Calculations on Ge_Al (site 2 of 3) in Al₆Ga [R3̄m] (1 in 24) with PET-OMat-S (machine-learned potential) yield an energy of substitution of 0.32 eV.

With PBEsol, we obtain for a neutral Nb vacancy in Na2TaNbO6 [R-3] (40-atom cell, from the pure elements) a defect formation enthalpy ΔH_f of 17.87 eV.

Calculations on CrB-type tantalum monoboride(001) surface (7.9 Å film) with PBEsol yield a mean nearest-neighbour (NN) spacing of 2.069 angstrom, a slab thickness between the outermost nuclei of 6.136 angstrom and a min. internuclear distance of 1.790 angstrom.

With PET-OMat-S (machine-learned potential), we obtain for MoGeC2 [P3m1] a ΔE_f of 0.51 eV per atom.

Calculations on Li₂NbO₆Ta [C2] with PBE yield an average distance from Li to its 4 nearest neighbors of 2.065 angstrom.

With PBEsol, we obtain for neutral Oᵢ in α-cristobalite silicon(IV) oxide (24-atom cell, O-rich) a defect formation enthalpy ΔH_f of 1.77 eV.

With PBEsol, we obtain for C substituting for N (site 3 of 3) in Y2ScIn3N6 [C2] (5.56% C) a calculated widest band gap in the vicinity of the Fermi level of 1.092 eV and a calculated occupied-unoccupied gap of 0.000 eV.

With PET-OMAD-S (machine-learned potential), we obtain for Mg_Al (site 1 of 2) in AlGa₂Sb₃ [P3m1] (1 in 6) an energy of substitution of 0.24 eV.

With PBE, we obtain for LiInAg6O4 [R-3m] a K_0 of 61 GPa.

Measurements on InAs (F-43m) find a volume of 27.79 Å³/atom (diffraction). With PBE, we obtain for zinc-blende InAs [F-43m] a mean atomic volume of 29.6 Å³ per atom.

Calculations on GaHfLi(112̄0) surface [P6̄m2] (6.6 Å film) with PBE yield a calculated bandgap of 0.00 eV.

Calculations on AgCaGeY(100) surface [C2/m] (11.0 Å film) with PBE yield a mean nearest-neighbour (NN) spacing of 2.876 angstrom, a slab thickness between the outermost nuclei of 8.660 angstrom and a min. internuclear distance of 2.682 angstrom.

Calculations on Li4Ag4SO3 [Imm2] with SevenNet-0 (machine-learned potential) yield a G_Hill of 10.41 GPa, a modulus of elasticity (Hill average) of 29.16 GPa, a highest Gamma-point phonon wavenumber of the calculated cell of 555.4 cm⁻¹, an excess enthalpy over a mechanical mixture of I4/mmm LiAgO and I4/mmm LiAgS of 52.18 meV per atom, a Poisson's ratio ν_H in the Hill approximation of 0.400 and a longitudinal wave velocity of the polycrystalline aggregate of 3.684 km s⁻¹.

With PBEsol, we obtain for the (110) surface of ScAlN2 [P4/mmm] (4.3 Å film) an ionisation energy of 3.54 eV.

Calculations on the (001) surface of clinopyroxene MgGeO3 [C2/c] (7.7 Å film) with PBE+D3(BJ) yield an electron affinity (EA) of 4.86 eV.

With rev-vdW-DF2, we obtain for neutral V_Se (site 1 of 2) in Al₂GaInSe₆ [R3] (30-atom cell, from the pure elements) (remark: doubtful: it includes the strain energy of another functional's geometry) a defect formation enthalpy ΔH_f of 1.66 eV.